DFT results

We ran DFT (PBEsol) on AuIn4(1 1 0) surface (space group Ccce) (5.6 Å film) (remark: doubtful) and found that its near-Fermi-level density of states (DOS, window half-width ≈ 0.2 eV) is 0.577 states/eV per atom.
When YRu2Si2 (space group I4/mmm) is calculated with DFT (r2SCAN), the a-axis lattice constant is 4.167 angstrom and the cell length c is 9.535 angstrom. Measurements on it find a = 4.158, c = 9.546 Å (ThCr2Si2-type body-centered tetragonal, quoted experimental structure).